DFT results

PET-OMat-S (machine-learned potential) gives KNaSn7 (P3m1, No. 156) a modulus of rigidity (Hill average) of 5.61 GPa, a VRH Young's modulus of 15.84 GPa, an elastic modulus C11 of 39.94 GPa, an elastic modulus C12 of 27.18 GPa, an elastic modulus C13 of 24.49 GPa and an elastic modulus C33 of 38.48 GPa.

PBE+D3(BJ) predicts that In4Te2SeS (P3m1) has a modulus of rigidity (Hill average) of 13.46 GPa, a VRH Young's modulus of 34.59 GPa, an elastic modulus C11 of 56.41 GPa, an elastic modulus C12 of 19.32 GPa, an elastic modulus C13 of 16.27 GPa and an elastic modulus C33 of 33.32 GPa.

PET-MAD-S 1.6 (machine-learned potential) predicts that ordered AlAs0.5Sb0.5 (R3m, No. 160) has a modulus of rigidity (Hill average) of 31.94 GPa, a VRH Young's modulus of 80.89 GPa, an elastic modulus C11 of 103.3 GPa, an elastic modulus C12 of 35.45 GPa, an elastic modulus C13 of 31.02 GPa and an elastic modulus C33 of 118.0 GPa.

DFT (PBE) gives PbSrHf2O6 (P4/mmm) (at 3 GPa) a modulus of rigidity (Hill average) of 97.01 GPa, a VRH Young's modulus of 246.2 GPa, an elastic modulus C11 of 355.9 GPa, an elastic modulus C12 of 88.61 GPa, an elastic modulus C13 of 88.37 GPa and an elastic modulus C33 of 356.8 GPa.

DFT-LDA gives BP (P-6m2, No. 187) a modulus of rigidity (Hill average) of 48.38 GPa, a VRH Young's modulus of 119.0 GPa, an elastic modulus C11 of 422.1 GPa, an elastic modulus C12 of 117.9 GPa and an elastic modulus C13 of 0.53 GPa. In the lab, BP (F-43m) shows a shear modulus of 157 GPa (polycrystal, derived from nanoindentation modulus and X-ray bulk modulus) and a Young's modulus of 324 GPa.

MACE-MPA-0 (machine-learned potential) predicts that ordered InP0.5Sb0.5 (P-4m2, No. 115) has a modulus of rigidity (Hill average) of 19.05 GPa, a VRH Young's modulus of 50.61 GPa, an elastic modulus C11 of 80.03 GPa, an elastic modulus C12 of 28.38 GPa, an elastic modulus C13 of 40.88 GPa and an elastic modulus C33 of 62.51 GPa.

MACE-MPA-0 (machine-learned potential) gives CoZn5O6 (Cm, No. 8) (remark: not the ground state) a modulus of rigidity (Hill average) of 39.75 GPa, a VRH Young's modulus of 108.2 GPa, a Voigt-Reuss-Hill Poisson ratio ν_VRH of 0.362, a longitudinal wave speed cL in a polycrystal of 5.838 km/s, an aggregate shear-wave velocity VS of 2.717 km/s and a θD from elastic constants of 393.7 K.

PBEsol+D3(BJ) predicts that InGaS2 (R3m) (on the lattice of InGaSe2) has a modulus of rigidity (Hill average) of 13.49 GPa, a VRH Young's modulus of 30.40 GPa, an elastic modulus C11 of 64.12 GPa, an elastic modulus C12 of 11.44 GPa and an elastic modulus C13 of 2.62 GPa.

PET-OMat-S (machine-learned potential) gives Be3MgS2Se2 (R3m, No. 160) a modulus of rigidity (Hill average) of 34.87 GPa, a VRH Young's modulus of 89.42 GPa, an elastic modulus C11 of 123.7 GPa, an elastic modulus C12 of 37.54 GPa, an elastic modulus C13 of 33.04 GPa and an elastic modulus C33 of 165.6 GPa.

DFT (PBE) predicts that zinc-blende Si0.5Ge0.5 (F-43m, No. 216) has a modulus of rigidity (Hill average) of 55.32 GPa, a VRH Young's modulus of 133.1 GPa and a relative total energy (Imm2 phase taken as zero) of 11.51 meV atom⁻¹.

DFT (PBE) predicts that WTeO6 (P4mm, No. 99) has a modulus of rigidity (Hill average) of 112.4 GPa, a VRH Young's modulus of 278.6 GPa, an elastic modulus C11 of 346.9 GPa, an elastic modulus C12 of 199.0 GPa and an elastic modulus C13 of 45.40 GPa.

MACE-MPA-0 (machine-learned potential) predicts that VHfCN (P4/mmm, No. 123) has a modulus of rigidity (Hill average) of 162.4 GPa, a VRH Young's modulus of 398.9 GPa, an elastic modulus C11 of 453.8 GPa, an elastic modulus C12 of 166.7 GPa, an elastic modulus C13 of 101.9 GPa and an elastic modulus C33 of 550.8 GPa.

PET-OMat-S (machine-learned potential) gives Be3ZnSe4 (P-43m, No. 215) a modulus of rigidity (Hill average) of 43.74 GPa, a VRH Young's modulus of 108.2 GPa, an elastic modulus C11 of 110.4 GPa, an elastic modulus C12 of 47.32 GPa, an elastic modulus C44 of 54.44 GPa and a Voigt-Reuss-Hill Poisson ratio ν_VRH of 0.236.

PET-OMat-S (machine-learned potential) predicts that LaPd2As2 (P4/mmm, No. 123) has a modulus of rigidity (Hill average) of 26.26 GPa, a VRH Young's modulus of 71.87 GPa, an elastic modulus C11 of 150.5 GPa, an elastic modulus C12 of 61.38 GPa, an elastic modulus C13 of 62.84 GPa and an elastic modulus C33 of 144.0 GPa.

DFT (PBE) predicts that YScInN3 (P3m1, No. 156) has a modulus of rigidity (Hill average) of 95.92 GPa, a VRH Young's modulus of 242.1 GPa, an elastic modulus C11 of 328.3 GPa, an elastic modulus C12 of 102.7 GPa and an elastic modulus C13 of 85.04 GPa.

SevenNet-0 (machine-learned potential) predicts that YNbO4 (Cmmm) has a modulus of rigidity (Hill average) of 56.11 GPa, a VRH Young's modulus of 150.3 GPa, a Voigt-Reuss-Hill Poisson ratio ν_VRH of 0.339, a longitudinal wave speed cL in a polycrystal of 6.852 km/s, an aggregate shear-wave velocity VS of 3.379 km/s and a θD from elastic constants of 470.4 K.

EAM (force field) predicts that Ta3W5 (Pmmm, No. 47) has a modulus of rigidity (Hill average) of 116.6 GPa, a VRH Young's modulus of 304.6 GPa, a Voigt-Reuss-Hill Poisson ratio ν_VRH of 0.306, a longitudinal wave speed cL in a polycrystal of 4.764 km/s, an aggregate shear-wave velocity VS of 2.520 km/s and a θD from elastic constants of 329.3 K.

DFT (PBE) gives cubic BaPbO3 a modulus of rigidity (Hill average) of 59.61 GPa, a VRH Young's modulus of 148.9 GPa, an elastic modulus C11 of 198.5 GPa, an elastic modulus C12 of 48.96 GPa, an elastic modulus C44 of 51.21 GPa and a Voigt-Reuss-Hill Poisson ratio ν_VRH of 0.249.

DFT (PBEsol) predicts that Cd2ZnS3 (P3m1, No. 156) has a modulus of rigidity (Hill average) of 20.71 GPa, a VRH Young's modulus of 56.18 GPa, an elastic modulus C11 of 95.35 GPa, an elastic modulus C12 of 48.60 GPa and an elastic modulus C13 of 46.33 GPa.

r2SCAN+D3(BJ) predicts that ScSbSe2Te (R3m) has a modulus of rigidity (Hill average) of 25.12 GPa, a VRH Young's modulus of 62.04 GPa, an elastic modulus C11 of 91.67 GPa, an elastic modulus C12 of 24.93 GPa and an elastic modulus C13 of 18.39 GPa.

rigid-ion Morse (force field) gives BaSrZrSnO6 (P42/m, No. 84) (remark: doubtful) a modulus of rigidity (Hill average) of 93.75 GPa, a VRH Young's modulus of 236.6 GPa, an elastic modulus C11 of 289.4 GPa, an elastic modulus C12 of 118.7 GPa, an elastic modulus C13 of 89.34 GPa and an elastic modulus C33 of 318.5 GPa.

PET-OMat-S (machine-learned potential) gives Fe5B2Ge (I4/mcm) a modulus of rigidity (Hill average) of 94.39 GPa, a VRH Young's modulus of 239.2 GPa, an elastic modulus C11 of 309.4 GPa, an elastic modulus C12 of 131.1 GPa, an elastic modulus C13 of 121.1 GPa and an elastic modulus C33 of 207.5 GPa.

DFT (PBEsol) gives GaAl2As3 (P3m1, No. 156) (lattice fixed to that of GaAl2P3) a modulus of rigidity (Hill average) of 40.13 GPa, a VRH Young's modulus of 107.8 GPa, an elastic modulus C11 of 178.6 GPa, an elastic modulus C12 of 88.04 GPa and an elastic modulus C13 of 78.06 GPa.

PET-OMat-S (machine-learned potential) gives FePt2Mn (Pmmm, No. 47) (remark: not the ground state) a modulus of rigidity (Hill average) of 80.94 GPa, a VRH Young's modulus of 210.1 GPa, a Voigt-Reuss-Hill Poisson ratio ν_VRH of 0.298, a longitudinal wave speed cL in a polycrystal of 4.421 km/s, an aggregate shear-wave velocity VS of 2.371 km/s and a θD from elastic constants of 323.7 K.

PET-OMAD-S+D3(BJ) (machine-learned potential) predicts that ordered Sn0.2Si0.8C (P3m1, No. 156) has a modulus of rigidity (Hill average) of 148.7 GPa, a VRH Young's modulus of 357.3 GPa, an elastic modulus C11 of 419.0 GPa, an elastic modulus C12 of 107.2 GPa, an elastic modulus C13 of 60.72 GPa and an elastic modulus C33 of 499.8 GPa.

DFT-LDA predicts that InPS4 (I-4, No. 82) has a modulus of rigidity (Hill average) of 14.32 GPa, a VRH Young's modulus of 36.59 GPa, an elastic modulus C11 of 44.25 GPa, an elastic modulus C12 of 10.09 GPa and an elastic modulus C13 of 25.69 GPa. Experimentally, it has a C11 of 43.68 GPa (Brillouin scattering), a C12 of 8.9 GPa (Brillouin scattering) and a C13 of 23.8 GPa (Brillouin scattering).

DFT (PBEsol) predicts that TaAs (I41md) has a modulus of rigidity (Hill average) of 100.6 GPa, a VRH Young's modulus of 256.7 GPa, an elastic modulus C11 of 310.0 GPa, an elastic modulus C12 of 167.4 GPa, an elastic modulus C13 of 132.3 GPa and an elastic modulus C33 of 255.5 GPa.

SevenNet-0+D3(BJ) (machine-learned potential) predicts that Ca2NH (P-3m1, No. 164) has a modulus of rigidity (Hill average) of 30.77 GPa, a VRH Young's modulus of 77.29 GPa, an elastic modulus C11 of 118.7 GPa, an elastic modulus C12 of 38.45 GPa, an elastic modulus C13 of 17.00 GPa and an elastic modulus C33 of 98.66 GPa.

PET-OMAD-S (machine-learned potential) predicts that B3 ZrC has a modulus of rigidity (Hill average) of 42.74 GPa, a VRH Young's modulus of 117.0 GPa, an elastic modulus C11 of 187.3 GPa, an elastic modulus C12 of 129.7 GPa and an elastic modulus C44 of 55.66 GPa. Experiment gives ZrC (Fm-3m) a shear modulus of 172 GPa (single crystal, 298 K, carbon-deficient, C/Zr 0.89-0.94) and a Young's modulus of 407 GPa (single crystal).

EAM (force field) predicts that Ni2Mo (P63/mmc) has a modulus of rigidity (Hill average) of 59.87 GPa, a VRH Young's modulus of 159.3 GPa, an elastic modulus C11 of 251.4 GPa, an elastic modulus C12 of 113.7 GPa, an elastic modulus C13 of 106.6 GPa and an elastic modulus C33 of 252.3 GPa.

DFT (PBEsol) gives GeSi5 (P3m1) a modulus of rigidity (Hill average) of 60.41 GPa, a VRH Young's modulus of 148.0 GPa, an elastic modulus C11 of 178.1 GPa, an elastic modulus C12 of 50.39 GPa and an elastic modulus C13 of 40.98 GPa.

MACE-MPA-0+D3(BJ) (machine-learned potential) predicts that CdZnIn4O8 (F-43m) has a modulus of rigidity (Hill average) of 48.56 GPa, a VRH Young's modulus of 130.3 GPa, an elastic modulus C11 of 182.5 GPa, an elastic modulus C12 of 114.3 GPa, an elastic modulus C44 of 61.55 GPa and a Voigt-Reuss-Hill Poisson ratio ν_VRH of 0.342.